Computed values

In4N3P (P3m1) by PET-OMat-S (machine-learned potential) => ΔH_f 0.1 eV per atom
monoclinic ZrSn2Se6 (C2/m, No. 12) by r²SCAN+D3(BJ) => calculated direct band gap 0.637 eV
Ca4PSbO (I4mm) by DFT (r2SCAN) => calculated density 3.251 g/cm^3, average nearest-neighbor distance 2.594 Å, length of lattice vector a 4.578 Å, lattice parameter c 16.04 Å, ⟨d⟩ from the Sb site to its 9 NNs 3.284 Å
orthorhombic AuZn (Pmma, No. 51) by DFT (r2SCAN) => cell volume per atom 16 Å3/atom; vs experiment: AuZn (Pm-3m): volume 15.58 Å³/atom (diffraction)
trigonal Li2CaSe2 (P-3m1, No. 164) by DFT (PBEsol) => CBM effective mass 0.60 m_0
rhombohedral MgCdZnS3 (R3m, No. 160) by hybrid DFT (HSE06) => cell volume per atom 23 Å3/atom
tetragonal CaHf2Pt2 (I4/mmm, No. 139) by PET-OMat-S (machine-learned potential) (remark: without LO-TO splitting) => top zone-centre optical mode 180 cm⁻¹
TaMo5 (Cmmm), +1% biaxial strain in the (001) plane by DFT (PBEsol) => cell volume per atom 16 Å3/atom
monoclinic Cd2Zn (C2/m, No. 12) by hybrid DFT (HSE06) (remark: without LO-TO splitting) => top zone-centre optical mode 153 cm⁻¹
monoclinic bismuth selenide bromide (P21/m, No. 11) by rMGGAC => calculated direct band gap 2.398 eV; vs experiment: BiSeBr (Pnma): smallest direct gap 1.54 eV (film, room-temperature photoluminescence peak)
trigonal Ba2SH2 (P-3m1, No. 164), at 8 GPa by DFT (r2SCAN) => static ε_r 9
tetragonal WCo2Ga (P4/mmm, No. 123) by DFT (PBEsol) => cell volume per atom 12 Å3/atom
Mo2Ni4Al3Ga3 (I4/mmm) by MACE-MPA-0 (machine-learned potential) => ΔH_f -0.4 eV per atom
Hf2VIn (P4/mmm) by DFT (PBEsol) => lowest zone-center optical phonon frequency (negative if imaginary) 98.98 cm⁻¹
rhombohedral ScSb3SeTe5 (R3m, No. 160) by vdW-DF2 => ΔH_f -0.4 eV per atom
tetragonal MgNaAgSnS4 (I-4, No. 82), +2.4% uniaxial strain along [001], other dimensions held by DFT (PBEsol) (remark: without LO-TO splitting) => top zone-centre optical mode 334 cm⁻¹